Simulation summary

When a sheet of ZnCl2 (+1% biaxial strain in its plane) is calculated with revPBE+D3(BJ) (remark: without LO-TO splitting), the top zone-centre optical mode is 272 cm^-1.
When In2Ga2AsSb3 (R3m) is calculated with PBE+D3(BJ), the bulk modulus B_0 is 47 GPa.
We ran GGA-PBE on orthorhombic N3 P1 Sn1 (Amm2, no. 38) and found that its min. optical phonon freq. at Γ (imag. as negative) is -54.56 cm^-1, its direction-averaged optical dielectric constant is 5.084 and its directionally averaged long-wavelength refractive index is 2.255.
When cubic Ni2 O4 Zn1 (Fd3̄m, no. 227) (-2% (111) biaxial strain) is calculated with CHGNet 0.3.0 (machine-learned potential), the strain energy per atom is 3.749 meV per atom and the mean in-plane normal stress in the tension-positive convention is -3.437 GPa.
We ran PW91 on orthorhombic Hf2 K1 La1 O6 (Amm2, no. 38) and found that its volume per atom is 14.1 Å³ per atom.
We ran LDA on cubic Al1 Zn1 (Pm3̄m, no. 221) and found that its volume per atom is 15.0 Å³ per atom.
We ran SevenNet-0 (machine-learned potential) on rhombohedral Bi1 Fe2 O6 Ru1 (R3, no. 146) and found that its bulk modulus B_0 is 114 GPa.
We ran GGA-PBE on cubic In3 Na1 P4 Sr1 (P4̄3m, no. 215) and found that its ΔE_f is -0.31 eV/atom.
In experiments on Mn1 O4 S1 (Cmcm), the formation enthalpy is -1065.3 kJ/mol, or -1.8402 eV/atom (298 K). We ran WC on orthorhombic Mn1 O4 S1 (Cmcm, no. 63) (ferromagnetic) (remark: doubtful: it includes the strain energy of another functional's geometry) and found that its ΔE_f is -1.41 eV/atom.
We ran LDA on a 2D sheet of Hf1 S1 Te1 (in-plane ε_xx = ε_yy = -0.5%) and found that its work function φ is 5.00 eV.
We ran MACE-MPA-0 (machine-learned potential) on 4H-SiC (+0.8% axial strain in the [11̄00] direction) and found that its strain energy per atom is 0.866 meV per atom and its uniaxial normal stress (compression negative) is 3.294 GPa.
Experimentally, PtSb2 (Pa-3) has a density of 10.97 g/cm³ (geversite, X-ray density) and a = 6.442 Å (diffraction). We ran LDA on geversite (PtSb₂) and found that its ρ_calc is 11.00 g/cm3, its nearest-neighbor distance averaged over all atoms is 2.661 Å, its unit-cell parameter a is 6.421 Å and its mean Pt-site bond distance (CN = 6) is 2.661 Å.